cubic intermetallic V<sub>2</sub>CrCo<sub>3</sub>Ga<sub>2</sub> (Pn-3m, cubic) by DFT (PBE) → volume 12.1 Å³ per atom
Ta3Nb3C2B4 (P-3m1) by MACE-MPA-0 (machine-learned potential) → volume 11.9 Å³ per atom
trigonal YAl<sub>4</sub>BN<sub>6</sub> (P3m1, trigonal) by SevenNet-0 (machine-learned potential) → volume 11.0 Å³ per atom
tetragonal ZrWTe<sub>8</sub> (zirconium tungsten telluride) (P422, tetragonal) by DFT (PBE) → volume 30.7 Å³ per atom
beta-HgS (F-43m) by r2SCAN meta-GGA → volume 26.3 Å³ per atom; vs experiment: volume 25.05 Å³/atom (diffraction)
trigonal Cu<sub>2</sub>BrI (P3m1, trigonal) by DFT (PBEsol) → volume 24.0 Å³ per atom
hexagonal SiGe (P-6m2, hexagonal), at 2 GPa by revPBE → volume 21.6 Å³ per atom
orthorhombic Nb<sub>2</sub>O<sub>5</sub> (niobium(V) oxide) (Pmm2, orthorhombic) by PET-OMat-S (machine-learned potential) → volume 13.0 Å³ per atom; vs experiment: Nb2O5 (C2/c): volume 11.91 Å³/atom (diffraction)
orthorhombic In<sub>4</sub>B<sub>4</sub>As<sub>3</sub>Sb<sub>5</sub> (Pmm2, orthorhombic), -0.75% uniaxial strain along [100] by DFT (PBEsol) → volume 23.3 Å³ per atom
MnP-type iron monophosphide by DFT (PBE) → volume 11.3 Å³ per atom; vs experiment: volume 11.80 Å³/atom (diffraction)
trigonal GeSi<sub>5</sub>C<sub>6</sub> (P3m1, trigonal), -1.5% biaxial strain in the (0001) plane by GFN1-xTB (tight binding) → volume 11.2 Å³ per atom
cubic potassium hexachlorotellurate, at 4 GPa by DFT-LDA → volume 23.4 Å³ per atom; vs experiment: K2TeCl6 (Fm-3m) at ambient pressure: volume 28.96 Å³/atom (diffraction)
cubic BaCl2 (Fm-3m), -0.75% uniaxial strain along [001] by PET-MAD-S 1.6 (machine-learned potential) → volume 32.8 Å³ per atom; vs experiment: unstrained BaCl2 (Fm-3m): volume 32.95 Å³/atom (diffraction)
BiSbSe3 (Pnma), -3% uniaxial strain along [010] by PBE+D3(BJ) → volume 26.5 Å³ per atom
Si2GeO6 (C222), -3% biaxial strain in the (100) plane by DFT (PBEsol) → volume 14.4 Å³ per atom
cubic cesium germanium triiodide by AM05 → volume 41.4 Å³ per atom; vs experiment: CsGeI3 (R3m): volume 42.79 Å³/atom (293 K, diffraction)